Calculated properties

Q: What does r2SCAN+SOC give for Zn7S4Te3 in R3m?
A: The theoretical largest Eg near the Fermi energy is 0.368 eV and the theoretical HOMO-LUMO gap is 0.368 eV.

Q: What does WC give for a neutral O vacancy (site 1 of 2) in LuSi2NbO8 in I-4 (60-atom cell)?
A: The theoretical largest Eg near the Fermi energy is 1.453 eV and the theoretical HOMO-LUMO gap is 1.117 eV.

Q: What does RS-DDH give for O substituting for N (1-fold site) in LiN3 in R-3m (1 in 24) (remark: doubtful: the cell's symmetry or starting geometry may have kept it from a lower structure)?
A: The theoretical largest Eg near the Fermi energy is 3.622 eV, the theoretical HOMO-LUMO gap is 0.000 eV and the maximum atom-resolved spin moment is 0.370 μB.

Task: estimate the r2SCAN+rVV10 result for Sr2Zn2P3 in P-1, No. 2.
Answer: theoretical largest Eg near the Fermi energy 0.457 eV and theoretical HOMO-LUMO gap 0.457 eV

Q: What does r2SCAN0 give for ordered Sc0.125In0.125Al0.75N in P3m1, No. 156?
A: The theoretical largest Eg near the Fermi energy is 3.594 eV and the theoretical HOMO-LUMO gap is 3.594 eV.

Task: estimate the HSE result for a neutral native gallium interstitial in InCrGaF6 in C2, No. 5 (27-atom cell).
Answer: theoretical largest Eg near the Fermi energy 2.546 eV, theoretical HOMO-LUMO gap 2.546 eV, total magnetization of the cell 11 μB and maximum atom-resolved spin moment 3.292 μB

Task: estimate the LDA result for a bismuth atom occupying an antimony lattice site in Y3SbO7 in Cmcm, No. 63 (1 in 4).
Answer: theoretical largest Eg near the Fermi energy 1.978 eV and theoretical HOMO-LUMO gap 1.978 eV

Task: estimate the r2SCAN+rVV10 result for a neutral nitrogen monovacancy (site 3 of 3) in Mg2MnGaN4 in Pmn2_1, No. 31 (32-atom cell).
Answer: theoretical largest Eg near the Fermi energy 0.635 eV and theoretical HOMO-LUMO gap 0.635 eV

Q: What does WC give for a beryllium atom occupying a magnesium lattice site in wurtzite magnesium telluride (12.5% Be)?
A: The theoretical largest Eg near the Fermi energy is 2.162 eV and the theoretical HOMO-LUMO gap is 2.162 eV.
Measurements on undoped MgTe (β, wurtzite, P63mc) find a band gap of 3.49 eV (direct).

Task: estimate the HSE result for W2Mo2STe7 in P1.
Answer: theoretical largest Eg near the Fermi energy 0.969 eV and theoretical HOMO-LUMO gap 0.969 eV

Task: estimate the HSE result for a nitrogen atom occupying an oxygen lattice site (site 2 of 2) in Sc2VAlO6 in R3, No. 146 (16.7% N).
Answer: theoretical largest Eg near the Fermi energy 3.301 eV, theoretical HOMO-LUMO gap 3.301 eV, total magnetization of the cell 1 μB and maximum atom-resolved spin moment 0.820 μB

Q: What does HSE give for a silicon atom occupying a carbon lattice site (5-fold site) in ordered Cs0.5Na0.5C in Pbcm, No. 57 (1 in 16)?
A: The theoretical largest Eg near the Fermi energy is 3.464 eV and the theoretical HOMO-LUMO gap is 3.464 eV.

Q: What does RS-DDH give for a germanium atom occupying a bismuth lattice site in BiAlO3 in P4mm, No. 99 (1 in 8)?
A: The theoretical largest Eg near the Fermi energy is 1.737 eV, the theoretical HOMO-LUMO gap is 1.737 eV, the total magnetization of the cell is 1 μB and the maximum atom-resolved spin moment is 0.220 μB.

Task: estimate the ωB97X result for a bismuth atom occupying a titanium lattice site in tetragonal strontium titanate in I4/mcm, No. 140 (1 in 8).
Answer: theoretical largest Eg near the Fermi energy 1.810 eV and theoretical HOMO-LUMO gap 0.000 eV
In experiments on undoped SrTiO3 (perovskite, I4/mcm), the band gap is 3.26 eV (single crystal, 3 K, optical absorption).

Task: estimate the r2SCAN+rVV10 result for Zr substituting for Bi in a sheet of Bi2Sb2S3Te3 (1 in 4).
Answer: theoretical largest Eg near the Fermi energy 0.449 eV and theoretical HOMO-LUMO gap 0.000 eV

Q: What does r²SCAN give for Ta substituting for Hf in Ba4HfO6 in R-3c (1 in 4)?
A: The theoretical largest Eg near the Fermi energy is 3.434 eV and the theoretical HOMO-LUMO gap is 0.000 eV.